{"formula": "BaAgO₂", "sg": "Cmmm", "case": "lattice parameters set to SrAgO₂ values", "xc": "PBEsol", "density of states within about 0.2 eV of the Fermi energy [states/eV per atom]": 0.390}
{"formula": "OsOBr₂", "sg": "Immm", "xc": "r2SCAN+D3(BJ)", "density of states within about 0.2 eV of the Fermi energy [states/eV per atom]": 0.220, "avg. Fermi velocity vF [10⁵ m/s]": 8.122}
{"formula": "Pb₂Si", "sg": "P3m1", "xc": "MS0", "density of states within about 0.2 eV of the Fermi energy [states/eV per atom]": 0.169}
{"formula": "HfTiMoCo", "sg": "P4mm", "xc": "PBEsol+SOC", "density of states within about 0.2 eV of the Fermi energy [states/eV per atom]": 0.954, "maximum atom-resolved spin moment [μ_B]": 0.352, "largest absolute orbital contribution to an atom's magnetic moment [μ_B]": 0.028}
{"formula": "PdNiTe₄", "sg": "P2/m", "case": "under +6.75% shear between [001] and [010]", "xc": "r2SCAN+D3(BJ)", "density of states within about 0.2 eV of the Fermi energy [states/eV per atom]": 0.463, "total energy per atom referenced to zero strain [meV atom⁻¹]": 14.91, "shear stress τ [GPa]": 3.033}
{"formula": "Zn₂Pt₅Cu", "sg": "I4/mmm", "xc": "r2SCAN", "remark": "doubtful", "density of states within about 0.2 eV of the Fermi energy [states/eV per atom]": 0.543}
{"formula": "ordered Si₀.₅Ge₀.₂₅Sn₀.₂₅", "sg": "P3m1", "xc": "LDA", "density of states within about 0.2 eV of the Fermi energy [states/eV per atom]": 0.029}
{"formula": "In₃P₂As", "sg": "P3̄m1", "case": "-0.5% strain applied along the [0001] axis", "xc": "r2SCAN", "density of states within about 0.2 eV of the Fermi energy [states/eV per atom]": 0.449, "orientationally averaged unscreened plasma frequency [eV]": 5.857, "in-plane Drude plasma frequency [eV]": 5.915, "Drude plasma energy ħω_p along the c axis [eV]": 5.739, "orientationally averaged ρλ figure of merit [10⁻¹⁶ Ω m²]": 11.59, "ab-plane ρ × λ [10⁻¹⁶ Ω m²]": 11.46}
{"formula": "ZrAgZn₄", "sg": "F4̄3m", "xc": "r2SCAN", "density of states within about 0.2 eV of the Fermi energy [states/eV per atom]": 0.636}
{"formula": "Nb2PtAl3", "sg": "Cmmm", "case": "+2% biaxial strain in the (001) plane", "xc": "WC", "density of states within about 0.2 eV of the Fermi energy [states/eV per atom]": 0.441}
{"formula": "Zr4PtGa", "sg": "I422", "xc": "HSE12s", "density of states within about 0.2 eV of the Fermi energy [states/eV per atom]": 0.839}
{"formula": "SrNbO3", "sg": "I4/mcm", "xc": "mBEEF", "density of states within about 0.2 eV of the Fermi energy [states/eV per atom]": 0.268}
{"formula": "famatinite-type Cu₃AsSe₄", "case": "under +4.5% shear between [110] and [001]", "xc": "r2SCAN+D4", "density of states within about 0.2 eV of the Fermi energy [states/eV per atom]": 0.256, "total energy per atom referenced to zero strain [meV atom⁻¹]": 4.924, "shear stress τ [GPa]": 1.647}
{"formula": "Y₂InS", "sg": "R3̄m", "case": "lattice parameters set to Sc₂InS values", "xc": "PBEsol", "density of states within about 0.2 eV of the Fermi energy [states/eV per atom]": 0.494, "orientationally averaged unscreened plasma frequency [eV]": 4.027, "in-plane Drude plasma frequency [eV]": 4.230, "Drude plasma energy ħω_p along the c axis [eV]": 3.590, "orientationally averaged ρλ figure of merit [10⁻¹⁶ Ω m²]": 16.71, "ab-plane ρ × λ [10⁻¹⁶ Ω m²]": 15.45}
{"formula": "Sr₂AgMg", "sg": "Amm2", "xc": "BEEF-vdW", "density of states within about 0.2 eV of the Fermi energy [states/eV per atom]": 0.763, "avg. Fermi velocity vF [10⁵ m/s]": 4.322}
{"formula": "Ba2TiFeO6", "sg": "Fm-3m", "xc": "optB86b-vdW+SOC", "density of states within about 0.2 eV of the Fermi energy [states/eV per atom]": 0.349, "maximum atom-resolved spin moment [μ_B]": 2.761, "largest absolute orbital contribution to an atom's magnetic moment [μ_B]": 0.026}
{"formula": "CaMn₂P₂", "sg": "P3̄m1", "xc": "LDA", "density of states within about 0.2 eV of the Fermi energy [states/eV per atom]": 0.737, "degree of spin polarisation around EF [%]": 10.62, "maximum atom-resolved spin moment [μ_B]": 1.957, "experiment": "ordered moment = 4.2 μB (single crystal, for Mn, 6 K, single-crystal neutron diffraction)"}
{"formula": "Sc2HfN", "sg": "Immm", "xc": "r2SCAN+SOC", "density of states within about 0.2 eV of the Fermi energy [states/eV per atom]": 0.739, "avg. Fermi velocity vF [10⁵ m/s]": 2.761}
{"formula": "Ta₄Re", "sg": "R3̄m", "xc": "WC", "density of states within about 0.2 eV of the Fermi energy [states/eV per atom]": 0.884}
{"formula": "Ta₃V", "sg": "Cmcm", "xc": "MVS", "density of states within about 0.2 eV of the Fermi energy [states/eV per atom]": 1.318}
{"formula": "In₃AuBi₄", "sg": "I4̄2m", "xc": "r2SCAN+SOC", "density of states within about 0.2 eV of the Fermi energy [states/eV per atom]": 0.410}
{"formula": "Heusler Co₂MnSb", "sg": "Fm3̄m", "case": "at 3 GPa", "xc": "HSE06", "density of states within about 0.2 eV of the Fermi energy [states/eV per atom]": 0.172, "degree of spin polarisation around EF [%]": 66.68, "maximum atom-resolved spin moment [μ_B]": 3.846}
{"formula": "YNiGa₂", "sg": "R3̄m", "case": "lattice parameters set to YNiSi₂ values", "xc": "PBEsol", "density of states within about 0.2 eV of the Fermi energy [states/eV per atom]": 0.446, "avg. Fermi velocity vF [10⁵ m/s]": 5.154, "orientationally averaged unscreened plasma frequency [eV]": 4.765, "in-plane Drude plasma frequency [eV]": 5.447, "Drude plasma energy ħω_p along the c axis [eV]": 2.963, "orientationally averaged ρλ figure of merit [10⁻¹⁶ Ω m²]": 13.20}
{"formula": "MgNiP", "sg": "P6̄m2", "xc": "GAM", "density of states within about 0.2 eV of the Fermi energy [states/eV per atom]": 0.435, "avg. Fermi velocity vF [10⁵ m/s]": 6.733}